First-principles data

Compound & Space group & System & Theory & Remark & Result & observed \\
\hline
cubic LaFe4Sb12 & Im-3 & +0.75% biaxial strain in the (111) plane & DFT (PBEsol) & - & N(E) within ~0.4 eV of E_F 0.359 states/eV per atom; degree of spin polarisation around E_F -36.70 %; maximum local spin moment 0.271 Bohr magnetons; total energy per atom referenced to zero strain 1.343 meV atom⁻¹; average in-plane stress (tensile positive) 1.311 GPa & - \\
MgCdZn2Si2O8 & C2 & -1.5% biaxial strain in the (010) plane & r2SCAN meta-GGA & - & longest Cd bond length in the first coordination shell 2.145 angstrom & - \\
rhombohedral Li2TaNbO6 & R3 & at 2 GPa & DFT (PBEsol) & - & volumetric strain -1.550 % & - \\
rhombohedral LaNi2Si & R-3m & +3.38% shear strain between [0001] and [11-20] & DFT (PBEsol) & - & N(E) within ~0.2 eV of E_F 0.701 states/eV per atom; mean magnitude of the group velocity on the Fermi surface 4.225 10⁵ m/s; total energy per atom referenced to zero strain 0.730 meV atom⁻¹; τ 0.466 GPa & - \\
cubic Li2NaAs & Fm-3m & - & SevenNet-0 (machine-learned potential) & - & atomic volume 16.9 Å³ per atom & - \\
ZnSe & Fm-3m & - & r2SCAN meta-GGA & - & atomic volume 18.8 Å³ per atom & ZnSe (F-43m): volume = 22.55 Å³/atom (diffraction) \\
zinc-blende GaN & F-43m & - & r2SCAN+D4 & - & incompressibility 204 GPa & GaN (wurtzite, P63mc): bulk modulus = 207 GPa (single crystal, X-ray diffraction) \\
monoclinic Zn3STe2 & Cm & +3% biaxial strain in the (010) plane & PBE0@PBE & - & calculated energy gap 1.79 eV & - \\
rhombohedral cadmium metastannate & - & -1% biaxial strain in the (0001) plane & DFT (PBEsol) & - & atomic volume 12.9 Å³ per atom & - \\
orthorhombic InAs (indium arsenide) & Pmmn & on the lattice of InSb & DFT (PBE) & - & N(E) within ~0.4 eV of E_F 0.508 states/eV per atom & - \\
orthorhombic CoFe2 & Fmmm & - & DFT (PBE) & - & N(E) within ~0.2 eV of E_F 0.609 states/eV per atom; mean magnitude of the group velocity on the Fermi surface 4.133 10⁵ m/s; degree of spin polarisation around E_F -43.57 %; maximum local spin moment 2.590 Bohr magnetons & - \\
monoclinic NbSi3C2Ge2 & Cm & - & PET-OMAD-S (machine-learned potential) & - & E_f 0.05 eV atom⁻¹ & - \\
orthorhombic HfNiGe2 & Pmmn & - & DFT (PBE) & - & N(E) within ~0.4 eV of E_F 0.424 states/eV per atom & - \\
hexagonal CsVBr3 & P6_3/mmc & spins ferromagnetic & DFT (PBE) & - & maximum local spin moment 3.104 Bohr magnetons & CsVBr3 (CsNiCl3 type, P63/mmc): ordered moment = 1.8 μB (for V, extrapolated to 0 K, neutron diffraction) \\
W2S3Se & - & sheet, +1% biaxial strain in its plane & DFT-LDA & doubtful & IP 5.62 eV & - \\
wurtzite AlN & P63mc & on the lattice of GaN & HSEsol & - & calculated energy gap 4.80 eV & unstrained AlN (adamantine, P63mc): band gap = 6.2 eV (300 K) \\
trigonal Zr2CN & P3m1 & - & DFT (PBEsol) & - & E_f -1.49 eV atom⁻¹ & - \\
monoclinic MgZnO2 & Cm & Cm order with 44% unlike pairs & PBE+D3(BJ) & doubtful: it includes the strain energy of another functional's geometry & energy relative to the Cm ordering with 56% unlike pairs 1.131 meV atom⁻¹ & - \\
monoclinic Nb3V2N5 & C2/m & - & DFT (PBE) & not the ground state & mass per unit volume 7.428 g/cc; mean NN distance 2.107 angstrom; a 9.664 angstrom; lattice constant b 4.313 angstrom; lattice constant c 6.815 angstrom; interaxial angle β in the conventional cell 134.8 degrees & - \\
Cu4CoPtNi2 & P4mm & - & DFT (PBE) & - & total magnetic moment per atom 0.27 μ_B/atom & - \\
wurtzite lithium fluoride & - & - & DFT (PBEsol) & - & atomic volume 10.0 Å³ per atom & LiF (Fm-3m): volume = 8.17 Å³/atom (diffraction) \\
rhombohedral Li4NiHg2Sn & R3m & - & r2SCAN meta-GGA & - & atomic volume 16.4 Å³ per atom & - \\
Li2S & Pn-3m & - & DFT (PBEsol) & - & atomic volume 23.4 Å³ per atom & Li2S (Fm-3m): volume = 15.62 Å³/atom (diffraction) \\
tetragonal Sr2H2ClBr & P4mm & at 12 GPa & PET-OMAD-S (machine-learned potential) & - & softest optical mode frequency at q = 0 (negative if unstable) 110.6 cm^-1 & - \\